Computed values

[r2SCAN] Cu2AlBS4 (space group No. 39): volume = 16.2 Å³/atom
[r2SCAN+D4] CaGaAsO (space group P63mc), +0.75% shear strain between [0001] and [1-100] (remark: doubtful): average electron effective mass = 0.29 m₀
[N12] SrRu2O6 (space group No. 162), +0.75% biaxial strain in the (11-20) plane: volume = 13.6 Å³/atom
[r2SCAN] ZnGaSnAs3 (space group No. 44): volume = 24.5 Å³/atom
[N12-SX] ZnCdAl4O8 (space group No. 216), at 8 GPa: computed direct gap Eg,dir = 5.511 eV
[PET-OMat-S (machine-learned potential)] CaPt2Au4 (space group I4/mmm), +2.4% uniaxial strain along [110]: volume = 19.2 Å³/atom
[MACE-MPA-0 (machine-learned potential)] VHg (space group No. 11): volume = 18.0 Å³/atom
[HSE06] Co4PdFe (space group Pmm2): total magnetic moment per atom = 1.86 μ_B/atom
[LDA] Ta2GeSeTe (space group No. 156): volume = 21.1 Å³/atom
[PET-OMat-S (machine-learned potential)] SiGe (space group P4322): volume = 21.9 Å³/atom
[PBEsol] Ni3Sn4 (space group No. 164): ΔEf = -0.18 eV atom⁻¹; vs experimental value: Ni3Sn4 (C2/m): formation enthalpy = -0.2487 eV/atom (solution calorimetry in liquid tin)
[SCAN+rVV10] LaCo12B6 (space group No. 166) (remark: doubtful: it includes the strain energy of another functional's geometry): ΔEf = -0.28 eV atom⁻¹
[r2SCAN+SOC] A15 Ti3Ir: volume = 15.6 Å³/atom; vs experimental value: volume = 15.71 Å³/atom (diffraction)
[PET-OMat-S (machine-learned potential)] EuLaPd2As2 (space group No. 164): volume = 22.6 Å³/atom
[LDA] CoNi3Al2 (space group No. 99): density of states within about 0.2 eV of the Fermi energy = 1.044 states/eV per atom, largest local magnetic moment (spin contribution) = 0.062 μB
[PBEsol] UIr2 (space group Fd-3m): density of states within about 0.2 eV of the Fermi energy = 1.613 states/eV per atom, spin polarisation in the vicinity of the Fermi level = 39.84 %, largest local magnetic moment (spin contribution) = 1.159 μB
[rev-vdW-DF2] ordered MoS0.5Se1.5 (space group No. 1): ΔEf = -0.63 eV atom⁻¹
[optB88-vdW] PdAs2O6 (palladium metaarsenate) (space group No. 162), +0.5% biaxial strain in the (10-10) plane: density of states within about 0.2 eV of the Fermi energy = 0.443 states/eV per atom
[GW (G₀W₀@HSE06)] MgIn2SnO6 (space group No. 164): computed bandgap = 2.15 eV
[r2SCAN] A15 Mo3Pt, +2% biaxial strain in the (001) plane: density of states within about 0.2 eV of the Fermi energy = 1.054 states/eV per atom, strain energy Es = 19.80 meV per atom, average in-plane stress (tensile positive) = 10.24 GPa
[MS-PBEl] GeHfO3 (space group No. 221), at 3 GPa (remark: doubtful): hole eff. mass (directional harmonic avg.) = 1.583 m₀
[TASK] Mg2CdHgTe4 (space group I-4): hole eff. mass (directional harmonic avg.) = 0.386 m₀
[PBEsol] CeScNi2Bi2 (space group No. 115), on the lattice of LaCeNi2Bi2: spin polarisation in the vicinity of the Fermi level = 82.73 %, largest local magnetic moment (spin contribution) = 0.756 μB
[PBEsol+SOC] Cr2RhPt (space group No. 65), on the lattice of V2RhPt: density of states within about 0.2 eV of the Fermi energy = 1.212 states/eV per atom, largest local magnetic moment (spin contribution) = 0.570 μB, largest single-atom μ_orb (magnitude) = 0.012 μB
[PBEsol] TiPtRu2Si4 (space group Pm): volume = 14.1 Å³/atom
[MACE-MPA-0 (machine-learned potential)] Al2Zr2Se3S3 (space group No. 6): volume = 21.4 Å³/atom
[PET-OMat-S+D3(BJ) (machine-learned potential)] Cs2ThCl6 (space group Fm-3m): bulk modulus = 10 GPa
[rSCAN] RhCoAl2 (space group No. 225): density of states within about 0.2 eV of the Fermi energy = 0.344 states/eV per atom, average band velocity magnitude at EF = 4.039 10⁵ m/s
[PET-OMAD-S (machine-learned potential)] Ag2PdSn (space group No. 11), +4.5% shear strain between [010] and [100]: strain energy Es = 1.197 meV per atom, shear stress = 0.526 GPa
[PBE0] Si3As4 (space group No. 215): computed direct gap Eg,dir = 1.722 eV
[HLE16] ScAl2N3 (space group No. 38): average electron effective mass = 0.91 m₀
[r2SCAN] Pd2CuSn (space group P4/mmm): bulk modulus = 157 GPa